{"formula": "CrB-type NbB", "sg": "Cmcm, No. 63", "xc": "RPBE", "lattice parameter a [Å]": 3.3194, "b-axis lattice constant [Å]": 8.7967, "c-axis lattice parameter [Å]": 3.1857, "lab value": "a = 3.297, b = 8.722, c = 3.165 Å (on the paper's own axes)"}
{"formula": "Fd-3m diamond containing 2.8×10²¹ cm⁻³ of substitutional N (1.56% of all C sites)", "case": "periodic array of neutral dopants, at the undoped r2SCAN lattice, site symmetry 3m, no spin-orbit coupling", "xc": "LAK on r²SCAN geometries", "remark": "not checked against measurements", "doping-induced energy shift of the lowest sublevel of the split minority-spin conduction band minimum [eV]": -0.484, "spectral weight of the lowest minority-spin CBM-derived level [%]": 29, "energy of the second-lowest minority-spin CBM-derived level relative to the undoped CBM [eV]": -0.093, "spectral weight of the 2nd-lowest sublevel of the split CB edge for minority spin [%]": 48, "shift on doping of the third-lowest level into which the conduction band edge splits (minority spin) [eV]": 0.438, "spectral weight of the third-lowest level into which the conduction band edge splits (minority spin) [%]": 16}
{"formula": "4H-SiC", "sg": "P63mc", "case": "P on C's site next to interstitial H, 4H polytype, charge +1, spin 1/2, on the hexagonal site of C, about Cs symmetry, nucleus: Si with 3 C at 1.85 to 1.86 Å, 1 H at 1.95 Å and 1 P at 2.16 Å, 1.95 Å from the atom with the most spin", "xc": "DD-PBE0 on HSE06 geometries", "remark": "this charge is never the stable one; the isotropic part lacks core polarization", "²⁹Si isotropic hf coupling (Axx + Ayy + Azz)/3 [MHz]": -62.1, "axial component b of the ²⁹Si hyperfine tensor (A∥ = a + 2b) [MHz]": -3.90}
{"formula": "gas-phase reaction BEt3 + HF → BEt2F + C2H6", "xc": "transition-state theory on ωB97M(2)//PBE0-D3(BJ)", "remark": "not checked against measurements; the barrier from the reactants' complex may be much higher", "common logarithm of the pseudo-unimolecular rate constant in s⁻¹ at 200 °C with the co-reactant at 100 Pa": -6.0, "common logarithm of the pseudo-unimolecular rate constant in s⁻¹ at 300 °C with the co-reactant at 100 Pa": -4.4, "common logarithm of the pseudo-unimolecular rate constant in s⁻¹ at 400 °C with the co-reactant at 100 Pa": -3.3}
{"formula": "a-TiO2 (4.1 OH/nm²)", "case": "HfCl4 adsorbed on a full inhibitor layer of ethanol (bound by EtOH + OH* → C2H5O* + H2O; 4.1 per nm²), 1.46 nm² cell, gas at 10 Pa", "xc": "transition-state theory on HSE06-D3(BJ)//r²SCAN+rVV10", "remark": "not checked against measurements; one patch of a glass that a learned potential made; with estimated vibrations", "log10 of the fractional coverage of physisorbed or chemisorbed intact molecules in equilibrium with the gas at 250 °C, not counting reactions": 0.0}
{"formula": "TaSi2", "sg": "P6222", "case": "interstitial Ge", "xc": "PBEsol on r²SCAN geometries", "remark": "not checked against measurements; it pushes an atom of Si off its site", "E_sol(Ge) vs. bulk Ge [eV]": 4.57}
{"formula": "H2O2 adsorbed on low-cristobalite SiO2(101) with a surface Si–CH3 density of 4.9 nm⁻²", "case": "coverage 0.61 per nm², intact", "xc": "r²SCAN+rVV10", "total Bader charge summed over the adsorbate atoms, net of nuclear charge [e]": -0.03, "vacuum level shift upon adsorption [eV]": 0.38}
{"formula": "the gas-phase dissociation Ru(CO)3(tBu-dad) → Ru(CO)3 + tBu-dad", "case": "tBu-dad: 1,4-di-tert-butyl-1,4-diazabutadiene", "xc": "PBE0-D3(BJ)//ωB97X-D3(BJ)", "remark": "not checked against measurements", "bond dissociation energy at 0 K [eV]": 2.74}
{"formula": "Cu(111) surface reaction between an adsorbed hfac ligand and NH3* that produces H(hfac)* and NH2*", "case": "Hhfac: hexafluoroacetylacetone (enol), hfac: hexafluoroacetylacetonate", "xc": "rev-vdW-DF2", "remark": "not checked against measurements", "ΔrE for separately adsorbed species [eV]": 0.65}
{"formula": "unsupported 8-cation-layer HfO2 (110) slab cleaved from the monoclinic P21/c phase", "case": "with 1 HF taken up on each face per 38 Å² cell", "xc": "r²SCAN+rVV10", "remark": "not checked against measurements", "(d_1,2 − d_bulk)/d_bulk for cation planes numbered from the surface (mean over both sides of the slab) [%]": -7.9, "(d_2,3 − d_bulk)/d_bulk for cation planes numbered from the surface (mean over both sides of the slab) [%]": 3.4, "(d_3,4 − d_bulk)/d_bulk for cation planes numbered from the surface (mean over both sides of the slab) [%]": -2.0, "(d_4,5 − d_bulk)/d_bulk for cation planes numbered from the surface (mean over both sides of the slab) [%]": 1.3}
{"formula": "gas-phase reaction HfCpCl3 + Si(OH)3(Si(OH)3) → Hf(Si(OH)3)CpCl2 + SiCl(OH)3", "case": "second reactant: a molecular model of an oxygen vacancy, which is an Si-Si bond; surface modeled: silica", "xc": "transition-state theory with Eckart tunneling on r²SCAN-D4//ωB97X-D3(BJ)", "remark": "not checked against measurements; another of the model's groups binds in the highest saddle, which may lie too low; a far lower saddle may exist", "log₁₀ of the second-order rate constant (cm³ molecule⁻¹ s⁻¹) in the infinite-pressure limit at 100 °C": -25.4, "log₁₀ of the second-order rate constant (cm³ molecule⁻¹ s⁻¹) in the infinite-pressure limit at 200 °C": -24.0, "log₁₀ of the second-order rate constant (cm³ molecule⁻¹ s⁻¹) in the infinite-pressure limit at 300 °C": -23.1, "log₁₀ of the second-order rate constant (cm³ molecule⁻¹ s⁻¹) in the infinite-pressure limit at 400 °C": -22.5}
{"formula": "the aqueous cleavage of the Si-O bond of SiH(OSiH3)2-OSiH3 (a cluster model of hydrogen silsesquioxane) by water", "case": "3 further explicit waters, in pure water, associative path", "xc": "r²SCAN-D4/SMD//B3LYP-D4", "remark": "this method missed its lab check", "relative Gibbs energy of the pre-reactive complex (25 °C, separated reactants as zero) [kJ mol⁻¹]": 24.6, "activation free energy from the separated reactants to the first transition state (Si–O bond formation) at 25 °C [kJ mol⁻¹]": 56.6, "ΔG for forming the first intermediate, an adduct, from the separate reactants at 25 °C [kJ mol⁻¹]": 54.1, "second-intermediate free energy referenced to the free reactants (adduct, 25 °C) [kJ mol⁻¹]": 72.0, "ΔG of the product complex vs. separated reactants (25 °C) [kJ mol⁻¹]": 26.4}
{"formula": "Si", "sg": "Fd-3m", "case": "ordered alloy with Pb on 1 of 16 Si sites, neutral Si15Pb cell of symmetry F-43m, in shear on (111) along [11-2], other stresses relaxed", "xc": "PBEsol", "shear stress (true) at 1.4% applied shear strain [GPa]": 0.64, "shear stress (true) at 3.5% applied shear strain [GPa]": 1.52, "shear stress (true) at 7% applied shear strain [GPa]": 2.76, "shear stress (true) at 10.5% applied shear strain [GPa]": 3.72, "shear stress (true) at 14% applied shear strain [GPa]": 4.35, "shear stress (true) at 17.5% applied shear strain [GPa]": 4.78}
{"formula": "conversion of adsorbed CoCl2 and adsorbed SiH3 into adsorbed CoCl and adsorbed SiH3Cl on Co/Si-terminated CoSi(100)", "xc": "r²SCAN+rVV10//rev-vdW-DF2", "remark": "the same calculation in rev-vdW-DF2 missed its lab check; the energy of spin polarization is rev-vdW-DF2's; the slab's lower magnetic state isn't used", "activation energy relative to the separately adsorbed reactants [eV]": 1.13}
{"formula": "Au", "sg": "Fm-3m, No. 225", "case": "coherent twin boundary with (111) as the twin plane, under 3% compressive strain along the plane's normal, counting the work against that constant stress", "xc": "RPBE on r²SCAN geometries", "remark": "not checked against measurements", "fault energy per unit area [mJ/m²]": 30.3}
{"formula": "gaseous SbH2(NMe2)⁺", "case": "doublet, cation of: (dimethylamido)dihydridoantimony", "xc": "ωB97X-D3(BJ)", "Sb partial atomic charge (Hirshfeld) [e]": 0.53, "charge from Hirshfeld population analysis on each terminal H bound to the central Sb [e]": -0.01, "Hirshfeld group charge q(NMe₂) [e]": 0.48, "Hirshfeld atomic spin population of antimony": 0.06, "Hirshfeld spin density on each terminal H of the central Sb atom": 0.02, "Hirshfeld ρ_spin(NMe₂)": 0.90}
{"formula": "bare Mo(110)", "case": "reaction MoCl5 → MoCl4* + Cl* at a full inhibitor layer of trimethoxy(phenyl)silane (bound by SiPh(OMe)3 → SiC9H13O3* + ½ H2; 1.3 per nm²), 1.54 nm² cell", "xc": "r²SCAN+rVV10", "remark": "not checked against measurements; other bonds change too", "reaction energy before product desorption, relative to the separated reactants [eV]": -6.38}
{"formula": "amorphous indium gallium zinc oxide with an atomic ratio of In:Ga:Zn = 4:2:3", "case": "Zn atom (bonded to 5 O at 1.95 to 2.19 Å), defect-free, quenched sample 1", "xc": "HSE06 on r²SCAN geometries", "remark": "such values missed their lab check; a learned potential made the glass", "zinc-67 quadrupolar coupling C_Q [MHz]": -13.2}
{"formula": "breakdown of CH2C(CH)O already adsorbed on iridium (111) into CH2CO* and CH*", "xc": "rev-vdW-DF2", "remark": "this method missed its lab check", "intrinsic activation energy of the surface step, from the adsorbed reactant [eV]": 0.41}
{"formula": "the gas-phase reaction BHCl2 → BCl2 + H", "xc": "PBE0-D3(BJ)", "r(B-H), leaving ligand, reactant geometry [Å]": 1.186, "Wiberg-Mayer bond order to the leaving group (total)": 0.95, "inverse compliance constant of the breaking bond [N/m]": 395, "net Bader charge on the leaving group in the reactant [e]": -0.60, "electronic bond dissociation energy without fragment relaxation [kJ mol⁻¹]": 442}
{"formula": "the reaction acac* + CH3OH* → Hacac* + CH3O* on Ru(0001)", "case": "Hacac: acetylacetone (enol), acac: acetylacetonate", "xc": "RPBE//rev-vdW-DF2", "activation energy relative to the separately adsorbed reactants [eV]": 0.38}
{"formula": "SiO2 over Si3N4", "case": "mean line of the regular Si atoms inside the amorphous SiO2 in a stack", "xc": "PBEsol ΔSCF on HSE06 geometries", "remark": "one small model of the interface; the frozen core made Si's shifts 12% too large in test molecules; includes this model's interface dipole", "Si 2p binding energy shift relative to the average inside the amorphous Si3N4 [eV]": 1.51}
{"formula": "bare TiN(100)", "case": "reaction SiPh(OMe)3 → C9H13O3Si* + H* (by C-H scission, with the H going to the surface's N; SiPh(OMe)3 = trimethoxy(phenyl)silane), 1.16 nm² cell", "xc": "rev-vdW-DF2//r²SCAN+rVV10", "remark": "r2SCAN+rVV10 missed its lab check on barriers; crowded by its periodic images", "energy barrier with respect to the adsorbed state [eV]": 1.35}
{"formula": "perovskite SrTiO3 with 1 Zn for Ti and 2 La for Sr in 8 formula units", "case": "lowest arrangement found, stress-free, space group P1", "xc": "r²SCAN+rVV10", "remark": "not checked against measurements", "mean bond distance around Sr [Å]": 2.729, "shortest bond distance involving strontium [Å]": 2.513, "Sr-site ECoN": 10.7, "maximum displacement of strontium atoms from their ideal sites [Å]": 0.10, "mean bond distance around La [Å]": 2.643, "shortest bond distance involving lanthanum [Å]": 2.449}
{"formula": "Si3N4", "sg": "P63/m, No. 176", "case": "cleavage along the (10-11) plane, β-Si3N4-type structure, cut between atomic planes 0.26 Å apart, with N outermost on both sides", "xc": "r²SCAN", "remark": "on a k-mesh that may miss the band edges", "theoretical Eg with the two halves rigidly pulled apart by 0.15 Å [eV]": 4.82, "theoretical Eg with the two halves rigidly pulled apart by 0.3 Å [eV]": 4.39, "theoretical Eg with the two halves rigidly pulled apart by 0.45 Å [eV]": 3.82, "theoretical Eg with the two halves rigidly pulled apart by 0.6 Å [eV]": 3.18, "theoretical Eg with the two halves rigidly pulled apart by 0.8 Å [eV]": 2.38, "theoretical Eg with the two halves rigidly pulled apart by 1.05 Å [eV]": 1.53}
{"formula": "hydroxylated α-Al2O3(0001) (15.3 bridging OH/nm²)", "case": "Ti atom (bonded to 4 Br, and to 3 O of the surface) of intact adsorbed TiBr4, coverage 0.73 per nm²", "xc": "r²SCAN ΔSCF on r²SCAN+rVV10 geometries", "remark": "not checked against measurements; less sure, as electrons probably drifted into a level that the hole pulls down; less sure for a transition metal in a compound", "Ti 2p3/2 binding energy shift relative to Ti bonded to 4 Br in gas-phase TiBr4 [eV]": -2.28, "screening term in ΔEB(Ti 2p3/2) relative to Ti bound to 4 Br in TiBr4(g) [eV]": -1.37}
{"formula": "conversion of adsorbed IrF6 and adsorbed AlCl3 into adsorbed IrF5 and adsorbed AlCl3F on Al/Ir-terminated IrAl(110)", "xc": "RPBE//rev-vdW-DF2", "remark": "the surface itself rearranges; only an estimate, as no saddle converged", "activation energy relative to the separately adsorbed reactants [eV]": 0.69}
{"formula": "gas-phase ion-pair formation e⁻ + Ga(NMe3) → Ga⁻ + NMe3⁺ + e⁻", "xc": "B2GP-PLYP-D3(BJ)//ωB97X-D3(BJ)", "remark": "not checked against measurements; an atom's spin-orbit lowering may be too small", "thermochemical onset at 0 K [eV]": 8.09}
{"formula": "Ga2O3 with an amorphous structure", "case": "Ga atom (with a share of the trapped electrons; neighbours O at 1.94, 1.96, 2.00 and 2.28 Å; nearest metal Ga at 2.54 Å; 1.53 Å from the defect) at an O vacancy (charge 0; the missing O was bonded to 3 Ga; nearest metals Ga at 1.5 Å, Ga at 1.7 Å, Ga at 2.0 Å, Ga at 2.8 Å and Ga at 3.1 Å)", "xc": "HSE06 on r²SCAN geometries", "remark": "such values missed their lab check; a learned potential made the glass", "⁷¹Ga quadrupolar coupling constant C_Q [MHz]": -25.1, "EFG tensor asymmetry": 0.26}
{"formula": "wurtzite AlN with 12.5% Sr and 12.5% Zr on the cation sublattice", "case": "stress-free, one quasi-random Al36Sr6Zr6N48 cell", "xc": "r²SCAN+rVV10", "remark": "this method missed its lab check", "kt² [%]": 6.4}
{"formula": "H at the CSL interface of Ru(0001) with two graphene layers", "case": "most stable interstitial site, one solute atom per 0.82 nm², matched at 13:16 surface cells, rotated by 13.9°, graphene strained by -1% and -1%", "xc": "r²SCAN+rVV10", "remark": "not checked against measurements; an idealized interface, with no sites tried inside the graphene", "impurity segregation energy, bulk Ru interstitial site as zero (negative = exothermic segregation) [eV]": -0.49}
{"formula": "free-standing (112) slab of tetragonal (P42/nmc) Hf0.5Zr0.5O2 with 8 cation layers", "case": "indexed on a 3.6 × 3.6 × 5.2 Å cell, Hf and Zr in alternate planes, with 1 × (O replaced by 2 F) on each face per 37 Å² cell", "xc": "r²SCAN on r²SCAN+rVV10 geometries", "remark": "not checked against measurements; the film left that phase as it relaxed, and what it became depends on the search; rough, as the bare film leaves this phase", "oxygen-to-fluorine substitution energy of the bare film per O replaced by 2 F (reactant HF, byproduct H2O, negative if favorable) [eV]": -3.192}